First-principles data

We ran HSE06 on GeS2 in P21/c and found that its mean atomic volume is 31.2 A^3/atom. Experiment gives GeS2 (I-42d) a volume of 22.88 Å³/atom (diffraction).
When Bi2Po in P21/m is calculated with r²SCAN+rVV10, the mean atomic volume is 39.1 A^3/atom.
We ran r²SCAN+rVV10 on ZnH2 in I-42d and found that its mean atomic volume is 11.4 A^3/atom.
When BiPdTe in No. 194 is calculated with r²SCAN+rVV10, the mean atomic volume is 24.8 A^3/atom.
We ran r²SCAN+rVV10 on La<sub>3</sub>Bi<sub>2</sub>Se in No. 164 and found that its mean atomic volume is 33.5 A^3/atom.
When Li<sub>6</sub>Hf<sub>2</sub>TiN<sub>6</sub> in No. 157 is calculated with r²SCAN, the mean atomic volume is 9.6 A^3/atom.
When LiGaO<sub>2</sub> in No. 164 is calculated with r²SCAN+rVV10, the mean atomic volume is 9.5 A^3/atom. In the lab, LiGaO2 (Pna21) shows a volume of 10.75 Å³/atom (diffraction).
We ran r²SCAN on Ta<sub>8</sub>SbSe in No. 25 and found that its mean atomic volume is 18.6 A^3/atom.
When Ba<sub>4</sub>Lu<sub>3</sub>HO<sub>7</sub>I<sub>2</sub> in No. 63 is calculated with r²SCAN, the mean atomic volume is 20.9 A^3/atom.
When TiSn<sub>7</sub>O<sub>16</sub> in No. 69 is calculated with HSE06, the mean atomic volume is 11.8 A^3/atom.
When Ca5Ga19Si in I4 is calculated with r²SCAN, the mean atomic volume is 19.8 A^3/atom.
When Cs<sub>2</sub>Ge<sub>2</sub>O<sub>3</sub> in No. 199 is calculated with HSE06, the mean atomic volume is 23.1 A^3/atom.
When GaCl<sub>2</sub>F in No. 2 is calculated with r²SCAN+rVV10, the mean atomic volume is 20.6 A^3/atom.
We ran HSE06+D3 on HfO<sub>2</sub> in No. 194 and found that its mean atomic volume is 12.5 A^3/atom. Measurements on HfO2 (P21/c) find a volume of 11.53 Å³/atom (diffraction).
We ran r²SCAN+rVV10 on omeiite (OsAs2) in Pnnm and found that its mean atomic volume is 16.9 A^3/atom. Experimentally, it has a volume of 16.82 Å³/atom (diffraction).
We ran r²SCAN+rVV10 on CdZn<sub>2</sub>Se<sub>3</sub> in No. 9 and found that its mean atomic volume is 24.3 A^3/atom.